DFT results

* Ge₂VSbTe₅ (P3m1, No. 156): r2SCAN meta-GGA (remark: doubtful: it includes the strain energy of another functional's geometry) formation enthalpy -0.1 eV atom⁻¹
* MoReTe₄ (Cm, No. 8): r²SCAN+D3(BJ) mean atomic volume 26 Å³/atom
* SnSi₇ (R3, No. 146): GGA-PBE (remark: without LO-TO splitting) ω_max(Γ) 459 cm-1
* 2H-silicon carbide (P6₃mc, No. 186), -1.5% uniaxial strain along [0001], other dimensions held: DFT-LDA (remark: without LO-TO splitting) ω_max(Γ) 872 cm-1 [experiment: unstrained SiC (3C (zinc blende), F-43m): highest zone-centre phonon = 797.5 cm⁻¹ (292 K, FTIR reflectance)]
* TiV₂ (Fd3̄m, No. 227): PET-OMat-S (machine-learned potential) mean atomic volume 15 Å³/atom
* Pb2TiTaO6 (P4/mmm), +1.6% uniaxial strain along [110]: SCAN density of states within about 0.2 eV of the Fermi energy 0.275 states/eV per atom, spin polarization near EF 51.31 %
* SnGe₃Si₂N₈ (Pm, No. 6): MACE-MPA-0 (machine-learned potential) lowest zone-centre optic mode frequency (negative when imaginary) 88.55 cm-1
* monoclinic nickel diphosphide, -0.8% biaxial strain in the (100) plane: HSEsol calculated lowest direct bandgap 1.355 eV [experiment: unstrained NiP2 (monoclinic, C2/c): band gap = 0.5 eV (polycrystal, thermal gap extrapolated to 0 K, resistivity vs temperature)]